Computed values

Formula  Space group  System  Method  Remark  Static dielectric constant κ  measured
O3PdSr  Cmcm  -  DFT-PBEsol  doubtful  16  -
double perovskite Ba2CdO6W  -  -  DFT-PBEsol  -  42  -
Mg3S4Zn  R-3m  -  r2SCAN+D4  -  21  -
CdMg2O4Zn  P-4m2  -1% uniaxial deformation along [001]  DFT-PBEsol  -  8  -
AlInMgSe4  I-4  (110) in-plane biaxial strain of +1%  DFT-PBEsol  -  9  -
ClCsO6Ti  P312  (0001) in-plane biaxial strain of +2.4%, no out-of-plane cell relaxation  DFT-r2SCAN  -  14  -
Mg6SSe2Te3  Pm  +1.2% biaxial strain in the (100) plane  DFT-PBEsol  -  8  -
CdNa2S2Se2Sn  C2  -  DFT-PBEsol  -  8  -
Li2O  Pnma  +1% uniaxial strain along [010]  r2SCAN+D4  -  13  unstrained Li2O (Fm-3m): static permittivity = 8.8 (polycrystal, 298 K)
F6KTa  R-3m  lattice parameters set to TlTaF6 values  DFT-r2SCAN  -  12  -
Al2Se5  I4/m  -  DFT-PBEsol  -  20  -
AcN4VZn2  I-42m  +2% uniaxial deformation along [001]  DFT-PBEsol  -  23  -
Mg6GeO8  Fm-3m  -  r2SCAN+D3(BJ)-ATM  -  9  -
Br2Cl2F4KRb3  Amm2  -  DFT-PBEsol  -  9  -
tetragonal AgGaS2  -  (001) in-plane biaxial strain of -3%  DFT-PBEsol  doubtful  10  unstrained AgGaS2 (I-42d): static permittivity = 8.41 (average over crystal directions)
BeCd2Se4Zn  R3m  -  DFT-r2SCAN  -  10  -
BaO6PdSe2  C2/c  -  DFT-r2SCAN  -  8  -
HMgPRa  P3m1  (0001) in-plane biaxial strain of +0.5%  r2SCAN+D3(BJ)  -  14  -
MgS2Zn  P-4m2  (001) in-plane biaxial strain of +2%, no out-of-plane cell relaxation  DFT-PBEsol  -  8  -
AuCl2IK3Rb  Pm  -  DFT-PBEsol  -  6  -
ClHK2O  P2_1/m  +2% [001] uniaxial strain, lateral dimensions fixed  DFT-PBEsol  -  7  -
Hf3O8Sr2  C2/m  -  DFT-PBEsol  -  15  -
SiO2  I-42d  -  DFT-PBEsol  -  4  SiO2 (amorphous, fused quartz): static permittivity = 3.9 (at 1 MHz)
Ba5SSe4  Immm  +0.8% uniaxial deformation along [010]  DFT-r2SCAN  -  13  -
chalcopyrite GaLiSe2  -  -  r2SCAN+D3(BJ)-ATM  -  8  -
Cl4Cs2F2Ge  I4/mmm  external pressure of 2 GPa  r2SCAN+D3(BJ)  -  5  -
CdO3Sn  P2_1/m  -2.25% [010] uniaxial strain, lateral dimensions fixed  r2SCAN+D3(BJ)  -  9  -
AlN  -  [0001]–[11-20] shear strain: +3.38%  DFT-PBEsol  -  9  unstrained AlN (P63mc): static permittivity = 9.1 (zero frequency)
KLuIn2Br6  R3  -  DFT-PBEsol  -  11  -
F6TiZn  Fm-3m  -  DFT-PBEsol  -  9  -
cubic AlP  -  [110]–[001] shear strain: +1.5%  r2SCAN+D3(BJ)-ATM  -  9  unstrained AlP (F-43m): static permittivity = 9.8 (300 K)
BiCaO6SbSr  R3  -  r2SCAN+D4  -  27  -